Simulation summary

With MACE-MPA-0 (machine-learned potential), we obtain for YbLiSi [P6̄m2] a formation energy of -0.3 eV/atom.
Calculations on Ga₄CoMn₃ [P4/mmm] with PET-OMat-S (machine-learned potential) yield a volume of 13 Å³/atom.
Calculations on NbCoCu4 [F-43m] with PET-OMat-S (machine-learned potential) yield a formation energy of 0.1 eV/atom.
With r2SCAN meta-GGA, we obtain for Nb₃B₄ [Immm] (+3.6% uniaxial strain parallel to [100]) a volume of 11 Å³/atom. Experimentally, unstrained Nb3B4 (Immm) has a volume of 10.97 Å³/atom (diffraction).